BeZn3Te4 (space group R3m, No. 160) was studied in PBEsol, where its electron effective mass equals 0.11 m_e.

Within PET-OMAD-S (machine-learned potential), TiWSiGe (space group Pmm2, No. 25) (remark: without LO-TO splitting) is found to have a highest zone-center phonon of 402 cm-1.

Sr2PbTiO6 (space group Amm2, No. 38) was studied in PBEsol, where its volume equals 14.3 Å³/atom.

A free-standing 2D crystal of ZrTi2SnS8 was studied in MS2, where its computed smallest direct gap equals 0.857 eV.

Within PBE, CoNi7Al8 (space group Pmmm, No. 47) (biaxially strained by -0.5% in the (001) plane) is found to have a lattice constant a of 2.898 Å, a lattice constant b of 5.702 Å, a lattice constant c of 11.63 Å, a density of 5.924 g/cm³, a mean distance to the nearest neighbour of 2.495 Å and a shortest distance from Ni to its first shell of neighbours of 2.494 Å.

CuSbF4 (space group Cmmm, No. 65) (P = 8 GPa) was studied in PBE+rVV10L, where its volume equals 13.7 Å³/atom.

Al2PAs (space group P3m1, No. 156) was studied in LDA, where its transverse speed of sound in a polycrystal equals 3.752 km/s and its elastic Debye temperature equals 449.8 K.

Within PBEsol, Nb3Co3Ge2Si (space group P-62m) (-2% biaxial strain in the (10-10) plane) is found to have a volume of 13.3 Å³/atom.

Na2FeO3 (space group Cmc21, No. 36) (biaxially strained by +0.5% in the (001) plane) was studied in LDA+U (remark: doubtful), where its hole mass (harmonic mean over directions) equals 2.268 m_e.

Within PBE, MgZn3O4 (space group P3m1, No. 156) (+1% equibiaxial strain in (0001), other strain components zero) (remark: doubtful) is found to have a mean electronic relative permittivity of 4.489.

NaCa2Nb3O10 (space group P4/mmm, No. 123) was studied in HSE06@PBE, where its computed smallest direct gap equals 4.032 eV.

CuCNO (space group R3m) was studied in PBEsol, where its lowest optical phonon at the zone centre (negative if imaginary) equals -99.01 cm⁻¹, its mean electronic relative permittivity equals 4.254, its long-wavelength refractive index (mean over directions) equals 2.062 and its birefringence (extraordinary less ordinary index) equals 0.585.

Mn2AlO3F (space group Pnma, No. 62) was studied in r²SCAN, where its magnetic moment equals 0.00 μB/atom.

BaPbO2 (space group R-3m, No. 166) was studied in PBEsol, where its density equals 6.654 g/cm³, its mean distance to the nearest neighbour equals 2.297 Å, its lattice constant c equals 21.40 Å and its mean distance from the Pb site to its 2 nearest neighbours equals 2.182 Å.

Within PBEsol, GaAlN2 (space group P3m1, No. 156) is found to have a lattice constant a of 3.148 Å, a lattice constant c of 5.100 Å, a density of 4.731 g/cm³ and a mean distance to the nearest neighbour of 1.910 Å.

PdNiGe2 (space group Pmn21, No. 31) (biaxially strained by +1.5% in the (001) plane) was studied in SevenNet-l3i5 (machine-learned potential), where its volume equals 15.2 Å³/atom.

Within HSE06, PbCl2-type CaF2 is found to have a computed band gap of 9.60 eV. In experiments on CaF2 (Fm-3m), the band gap is 11.8 eV.

Within LDA, Ti2NiCu (space group P21/m) (+1.5% uniaxial strain along [001]) is found to have a density of states within about 0.2 eV of the Fermi level of 0.662 states/eV per atom, an energy relative to the unstrained cell of 1.635 meV/atom and a uniaxial stress, positive in tension of 2.616 GPa.

Within vdW-DF2, NiAg (space group R-3m, No. 166) is found to have a mean Fermi velocity of 2.872 10⁵ m/s, a shear modulus (Hill average) of 33.97 GPa, a Young's modulus (Hill average) of 91.26 GPa, an elastic constant C11 of 163.2 GPa, an elastic constant C12 of 69.39 GPa and an elastic constant C13 of 63.77 GPa.

Within MACE-MPA-0 (machine-learned potential), CdGeN2 (space group P3m1, No. 156) is found to have a bulk modulus of 118 GPa.

Within PBEsol, B1 LaP (biaxially strained by -2.4% in the (001) plane) (remark: without LO-TO splitting) is found to have a highest zone-center phonon of 209 cm-1.

Within SevenNet-l3i5 (machine-learned potential), K2NiF4-type Sr2TiO4 is found to have a volume of 14.0 Å³/atom. Measurements on Sr2TiO4 (I4/mmm) find a volume of 13.58 Å³/atom (diffraction).

FeGeSi (space group Fmmm, No. 69) (biaxially strained by +1.5% in the (001) plane) was studied in LDA, where its magnetic moment equals 0.00 μB/atom.

Within HSE06@PBE, InGaO3 (space group R-3, No. 148) is found to have a computed band gap of 2.94 eV. In the lab, InGaO3 (β-Ga2O3 type, C2/m) shows a band gap of 3.3 eV (approximate).

BiSbSe3 (space group R3m, No. 160) was studied in PBE+D3(BJ), where its shear modulus (Hill average) equals 25.32 GPa, its Young's modulus (Hill average) equals 62.89 GPa, its elastic constant C11 equals 89.99 GPa, its elastic constant C12 equals 24.54 GPa, its elastic constant C13 equals 25.69 GPa and its elastic constant C33 equals 48.38 GPa.

Within rigid-ion Morse (force field), Zn2SnSiO6 (space group R3, No. 146) is found to have a volume of 9.9 Å³/atom.

PtPd3Ge2Si2 (space group Pm) (at 2 GPa) was studied in r²SCAN, where its volume equals 15.4 Å³/atom.

Within SevenNet-0 (machine-learned potential), PbSrTi2O6 (space group Pmm2, No. 25) is found to have a bulk modulus of 55 GPa.

Within optB88-vdW, HfSn2SiO8 (space group P2/m, No. 10) (remark: doubtful: it includes the strain energy of another functional's geometry) is found to have a formation energy of -2.46 eV/atom.

Within PBE, ideal β-cristobalite GeO2 (space group Fd-3m, No. 227) is found to have a bulk modulus of 107 GPa. As measured, GeO2 (amorphous) has a bulk modulus of 24 GPa (adiabatic).

InN (space group P-6m2, No. 187) was studied in GFN1-xTB (tight binding), where its volume equals 15.2 Å³/atom. As measured, InN (P63mc) has a volume of 15.39 Å³/atom (diffraction).

Within PBEsol, Hf2NbO6 (space group P-3m1, No. 164) (-2.4% strain applied along the [0001] axis) (remark: doubtful: the average over energy may be far from the value at the Fermi level itself, and can even change the other way) is found to have a density of states within about 0.2 eV of the Fermi level of 0.719 states/eV per atom.